Calculated properties

In the lab, LiO (P63/mmc) at ambient pressure shows a volume of 8.47 Å³/atom (diffraction). With WC, we obtain for LiO (space group P-6m2) (at 12 GPa) a volume of 7.3 Å³/atom.